{"compound": "TaPt", "space_group": "Cmcm", "system": "(010) in-plane biaxial strain of -1.5%", "method": "EAM (force field)", "lowest Γ-point phonon frequency excluding acoustic modes (imaginary reported as negative) [1/cm]": 10.22}
{"compound": "Cd5HgZn2Se8", "space_group": "P3m1", "method": "Stillinger-Weber (force field)", "lowest Γ-point phonon frequency excluding acoustic modes (imaginary reported as negative) [1/cm]": 22.39}
{"compound": "NbTiMo4", "space_group": "Cmm2", "method": "PET-OMAD-S (machine-learned potential)", "lowest Γ-point phonon frequency excluding acoustic modes (imaginary reported as negative) [1/cm]": 66.17}
{"compound": "xenotime YPO4", "space_group": "I4_1/amd", "method": "r2SCAN", "lowest Γ-point phonon frequency excluding acoustic modes (imaginary reported as negative) [1/cm]": 116.3, "average lattice thermal conductivity at 300 K [W m-1 K-1]": 17.16, "basal-plane (⊥ c) lattice thermal conductivity at T = 300 K [W m-1 K-1]": 14.71, "c-axis component of the lattice thermal conductivity tensor at 300 K [W m-1 K-1]": 22.06, "mean phonon thermal conductivity κ_ph at 300 K, excluding phonon-isotope scattering [W m-1 K-1]": 17.19, "experiment": "thermal conductivity = 12.02 W/(m K) (polycrystal, 98% dense, 293 K, from thermal diffusivity and specific heat)"}
{"compound": "Sc4N2O3", "space_group": "C2/m", "method": "MACE-MPA-0 (machine-learned potential)", "lowest Γ-point phonon frequency excluding acoustic modes (imaginary reported as negative) [1/cm]": 141.6}
{"compound": "Hg3As2I2", "space_group": "C2/m", "system": "pressurized to 2 GPa", "method": "rVV10", "lowest Γ-point phonon frequency excluding acoustic modes (imaginary reported as negative) [1/cm]": 25.39}
{"compound": "ZnTeO4", "space_group": "P2/c", "system": "at 8 GPa", "method": "PBEsol", "lowest Γ-point phonon frequency excluding acoustic modes (imaginary reported as negative) [1/cm]": 130.7}
{"compound": "Ca3Cd2Cu2As4", "space_group": "P-3m1", "system": "(11-20) in-plane biaxial strain of -2.25%", "method": "PET-MAD-S 1.6+D3(BJ) (machine-learned potential)", "lowest Γ-point phonon frequency excluding acoustic modes (imaginary reported as negative) [1/cm]": 50.72}
{"compound": "AgCuInGaTe4", "space_group": "I-4", "method": "PET-OMAD-S (machine-learned potential)", "lowest Γ-point phonon frequency excluding acoustic modes (imaginary reported as negative) [1/cm]": 37.67}
{"compound": "SrB2O4", "space_group": "Cccm", "method": "PBEsol", "lowest Γ-point phonon frequency excluding acoustic modes (imaginary reported as negative) [1/cm]": 45.54, "mean high-frequency relative permittivity": 2.922, "n_∞ (orientational average)": 1.709, "experiment": "SrB2O4 (Pbcn): refractive index = 1.65 (powder, at 589 nm, middle principal value, grain immersion)"}
{"compound": "CdSnF6", "space_group": "P312", "method": "r²SCAN+D3(BJ)", "lowest Γ-point phonon frequency excluding acoustic modes (imaginary reported as negative) [1/cm]": 79.54, "mean high-frequency relative permittivity": 2.258, "n_∞ (orientational average)": 1.503, "birefringence (n_e − n_o)": 0.026}
{"compound": "Cs2AuBr", "space_group": "P4/mmm", "system": "at the lattice parameters of Cs2AuCl", "method": "PBEsol", "lowest Γ-point phonon frequency excluding acoustic modes (imaginary reported as negative) [1/cm]": 49.34}
{"compound": "GeBiTe2Se", "space_group": "C2", "system": "(001) in-plane biaxial strain of +0.5%", "method": "r²SCAN+D3(BJ)", "lowest Γ-point phonon frequency excluding acoustic modes (imaginary reported as negative) [1/cm]": 25.52}
{"compound": "CoAl3", "space_group": "Cmcm", "method": "HSE06", "lowest Γ-point phonon frequency excluding acoustic modes (imaginary reported as negative) [1/cm]": 142.8}
{"compound": "ordered AlAs0.6Sb0.4", "space_group": "R3m", "method": "MACE-MPA-0 (machine-learned potential)", "lowest Γ-point phonon frequency excluding acoustic modes (imaginary reported as negative) [1/cm]": 40.28}
{"compound": "TiRhAl5", "space_group": "P4/mmm", "method": "PBEsol", "lowest Γ-point phonon frequency excluding acoustic modes (imaginary reported as negative) [1/cm]": 163.6}